Calculated properties

InGa<sub>2</sub>Al<sub>5</sub>P<sub>8</sub> in Pm, Al-site Zn (site 3 of 5), 1 in 10 | r2SCAN+D3(BJ)-ATM+SOC | ΔE<sub>sub</sub> 1.65 eV
Cs<sub>2</sub>RbInI<sub>4</sub> in P2/m, I-site Te (next to 3 Cs, 1 In and 2 Rb), 1 in 16 | DSH | calculated HOMO-LUMO gap 2.564 eV | total spin magnetic moment of the cell 1 μB | maximum local spin moment 0.292 μB
Mg<sub>4</sub>AuZn<sub>3</sub>(10-10) in R-3m, 5.3 Å film | HSE06 | N(E) within ~0.2 eV of E<sub>F</sub> 0.338 states/eV per atom
HfSn<sub>2</sub>S<sub>4</sub>Se<sub>2</sub> in C2/m, two-dimensional (2D) nanosheet, 1 layer | PET-OMat-S+D3(BJ) (machine-learned potential) | cleavage energy E<sub>cl</sub> 0.34 J m-2
Sr<sub>3</sub>CoIrO<sub>6</sub> in R-3c, Ir-site Rh, 1 in 4 | HSE12 | total spin magnetic moment of the cell 16 μB | maximum local spin moment 3.115 μB
Ag<sub>2</sub>GaS<sub>3</sub> in Cc | PBEsol | lowest optical phonon frequency at Γ (imaginary shown as negative) 39.44 cm⁻¹
Nb<sub>2</sub>Ti<sub>3</sub>C<sub>5</sub>(110) in C2/m, 8.7 Å film | r2SCAN | electron work function 3.48 eV
Ti<sub>2</sub>NbTaCo<sub>4</sub>Si<sub>4</sub> in Pmm2 | HSE06 | N(E) within ~0.4 eV of E<sub>F</sub> 0.453 states/eV per atom
Al<sub>7</sub>PSb<sub>6</sub> in I-4m2, neutral Al vacancy (site 1 of 4), 28-atom cell | PBEsol | avg. 1NN radial relaxation around the defect (+ outward, − inward) -0.361 Å | maximum change in position of a host atom 0.410 Å
Ta4Nb4AsP7 in Cm, neutral Nb vacancy (site 4 of 4), 32-atom cell | LDA | N(E) within ~0.4 eV of E<sub>F</sub> 0.395 states/eV per atom
Sc<sub>6</sub>MoAs<sub>2</sub>(10-10) in P-62m, 18.8 Å film | r2SCAN+SOC | surface formation energy 1.04 J m-2
GaF3 in R-3c | HSE06 | calculated maximum bandgap in the neighbourhood of the Fermi energy 7.740 eV | calculated HOMO-LUMO gap 7.740 eV [experimental value: band gap = 9.6 eV (rhombohedral)]
Ti<sub>3</sub>AlB<sub>4</sub> in Pmmm, neutral antisite B on the Al sublattice, 32-atom cell, from the pure elements | r2SCAN+rVV10 | E<sub>f</sub> 1.85 eV
TiCoAl<sub>2</sub>(11-20) in R-3m, 8.3 Å film | WC | N(E) within ~0.2 eV of E<sub>F</sub> 1.036 states/eV per atom | spin polarization around the Fermi energy -19.03 % | maximum local spin moment 1.135 μB
Hg<sub>2</sub>ZnSTe<sub>2</sub> in P3m1, Hg-site Cu (next to 4 Te), 1 in 8 | HSE06 | calculated HOMO-LUMO gap 0.000 eV
BeCu<sub>2</sub>Br<sub>4</sub> in I-42m, Br-site S, 1 in 20 | HSE06 (remark: doubtful: it includes the strain energy of another functional's geometry) | ΔE<sub>sub</sub> 1.26 eV
Ba<sub>2</sub>MgAu(11-20) in R3m, 14.2 Å film | SCAN+rVV10 | N(E) within ~0.2 eV of E<sub>F</sub> 0.877 states/eV per atom
LaY<sub>2</sub>In<sub>3</sub>Te<sub>6</sub> in C2/m | TM | calculated HOMO-LUMO gap 0.167 eV
SrHfPd<sub>2</sub>(110) in P4/mmm, 4.8 Å film | r2SCAN | surface formation energy 0.91 J m-2
RhPtPd4, (001) film, about 13 Å thick (on the ordered crystal's own axes), with Cu for the outermost Pd | HSE06 | net magnetization 0.57 μB/atom
In<sub>2</sub>SbBi in I-42d, neutral antisite In on the Bi sublattice, 32-atom cell | HSE06 | calculated HOMO-LUMO gap 0.000 eV
Cd<sub>5</sub>ZnSe<sub>5</sub>Te in P3, Se-site As (site 2 of 3), 1 in 15 | r2SCAN+D3(BJ)-ATM (remark: doubtful: the moment doesn't fit the electron count, so bands are partly filled on this k-mesh) | total spin magnetic moment of the cell 0.750 μB | maximum local spin moment 0.180 μB
NbSn2S6 in C2/m, sheet, 2 layers | rVV10 | electron work function 5.89 eV
Cu2TeCl6 in R-3 | rev-vdW-DF2 | calculated E<sub>gap</sub> 1.46 eV
Hf<sub>2</sub>Ti<sub>5</sub>N<sub>7</sub> in R-3m, N-site P (site 4 of 4), 14.3% P | r2SCAN+rVV10 | N(E) within ~0.4 eV of E<sub>F</sub> 0.418 states/eV per atom
TiZrCN in R3m, N-site O, 1 in 7 | r2SCAN | ΔE<sub>sub</sub> -2.02 eV
InGaBAs<sub>3</sub> in P1, neutral In vacancy (site 2 of 2), 24-atom cell, from the pure elements | SevenNet-l3i5 (machine-learned potential) | E<sub>f</sub> 0.98 eV
NiCl<sub>2</sub> (nickelous chloride) in P6<sub>3</sub>mc, Ni-site Sb, 1 in 18 | r2SCAN+rVV10 | lattice constant a 3.482 Å | lattice parameter c 11.50 Å | mean dopant-site bond length (CN = 6) 2.621 Å | volume change per atom 2.445 %
TiV<sub>6</sub>Mn<sub>2</sub>(100) in C2/m, 17.6 Å film | LDA (remark: doubtful: it includes the strain energy of another functional's geometry) | surface formation energy 3.53 J m-2
NbRhAu(110) in I4mm, 9.5 Å film | HSE06 (remark: doubtful: it includes the strain energy of another functional's geometry) | surface formation energy 1.64 J m-2
HCdOF, film, in (010) orientation,, about 11 Å thick (on the ordered crystal's own axes), with Br for the outermost F | HSE06 | electron affinity χ 4.66 eV
full-Heusler caesium potassium antimonide(110), 9.1 Å film | LAK | ionization potential (IP) 2.76 eV [experimental value: CsK2Sb (Fm-3m): ionisation energy = 2.1 eV (film)]